First-principles data

CaZnPH (space group P63mc), (11-20)-oriented surface, slab thickness = 9.9 Å by HSE06 → calculated smallest direct gap 2.101 eV
CaAg2GeS4 (space group I222), (100)-oriented surface, slab thickness = 16.9 Å by r2SCAN → calculated smallest direct gap 0.892 eV
HgTlCl, (100) film, thickness: approx. 9 Å, indexing: ordered cell, substitution: Br for outermost Cl by HISS → calculated smallest direct gap 2.105 eV
MgI2 (space group R-3m), sheet, layer number N = 1 by HISS → calculated smallest direct gap 5.568 eV, harmonic average of the effective mass of holes over crystal directions 0.589 mₑ
NaH3ZnO3 (space group P42bc) by HSE06 → calculated smallest direct gap 5.182 eV
TiSnSe4 (space group P2/c), sheet, layer count 2 by LDA → calculated smallest direct gap 0.236 eV
TlCl2Br (space group Cm) by LDA → calculated smallest direct gap 1.809 eV
Bi3PS3 (space group P21/m), (010)-oriented surface, slab thickness = 4.1 Å by N12-SX → calculated smallest direct gap 1.735 eV
Ca4ZnO5 (space group I4), (110)-oriented surface, slab thickness = 10.4 Å by HSE06 → calculated smallest direct gap 3.368 eV
GaAl4N2P3 (space group I-4m2), (100)-oriented surface, slab thickness = 5.4 Å by HSE06 (remark: doubtful: the gap is so narrow that the bands may be crossed or inverted) → calculated smallest direct gap 0.399 eV
Sn3S2Se4 (space group C2/m), sheet, layer number N = 1 by LDA → calculated smallest direct gap 0.803 eV
CdZn4S2Se3 (space group R3m), (11-20)-oriented surface, slab thickness = 7.9 Å by HISS → calculated smallest direct gap 3.334 eV
Ga2AlBAs4 (space group Cm), (010) surface, 9.6 Å film by LDA → calculated smallest direct gap 0.847 eV
Ba5P4 (space group Cmce), (001)-oriented surface, slab thickness = 12.5 Å by HSE06 → calculated smallest direct gap 1.403 eV
Zn6S5Te (space group C2), (100)-oriented surface, slab thickness = 5.8 Å by HISS → calculated smallest direct gap 3.293 eV
Cd3ZnSe3Te (space group Cm), (010)-oriented surface, slab thickness = 8.6 Å by HSE06 → calculated smallest direct gap 2.420 eV
SrCuS2 (space group Cmcm), (001) surface, 9.0 Å film by PBEsol → calculated smallest direct gap 0.820 eV
RbSrCl3 (space group Pnma), (100)-oriented surface, slab thickness = 7.9 Å by HISS → calculated smallest direct gap 6.486 eV
InGa3N2As2 (space group R3m), (11-20)-oriented surface, slab thickness = 9.1 Å by HSE12s+SOC → calculated smallest direct gap 0.502 eV
ULa2O6 (space group P-3m1), (11-20)-oriented surface, slab thickness = 5.9 Å by HSE06 → calculated smallest direct gap 3.630 eV
alpha-CsReO4, (001)-oriented surface, slab thickness = 7.3 Å by HSE06@PBE → calculated smallest direct gap 6.034 eV
CsCu5Se3 (space group Pmma), (100) surface, 5.0 Å film by HSE06 → calculated smallest direct gap 1.369 eV [experiment: bulk CsCu5Se3 (Pmma): band gap 1.4 eV (optical absorption)]
Pb2Sn2SeTe3 (space group C2/m), (100)-oriented surface, slab thickness = 14.5 Å by HSE06 → calculated smallest direct gap 1.165 eV
Ag2HgBr4 (space group I-42m) by HSE06 → calculated smallest direct gap 2.535 eV
Ge2Si3 (space group C2/c) by rSCAN → calculated smallest direct gap 1.511 eV
BaSiTe3 (space group P-1) by HSE12 → calculated smallest direct gap 2.224 eV
Li2TlAsS4 (space group I-42m), (100) surface, 16.5 Å film by HSE12+SOC → calculated smallest direct gap 2.755 eV
RbCaCO3F (space group P-6m2), (11-20) surface, 10.2 Å film by GAM → calculated smallest direct gap 3.846 eV
Ge2Bi2Se5 (space group P-3m1), sheet, layer number N = 1 by rSCAN → calculated smallest direct gap 0.949 eV
antifluorite Mg2Si, (111)-oriented surface, slab thickness = 3.7 Å by HSE06@PBE → calculated smallest direct gap 1.613 eV [experiment: bulk Mg2Si (Fm-3m): smallest direct gap 2.17 eV (roughly, at 77 K, by reflectivity)]
LuYO4, (010) film, about 7 Å thick (on the ordered crystal's own axes), with La for the outermost Lu by HSE06 → calculated smallest direct gap 3.967 eV
In4S3Se3 (space group Pm), sheet, 1 layer by r2SCAN+D3(BJ)-ATM+SOC → calculated smallest direct gap 0.924 eV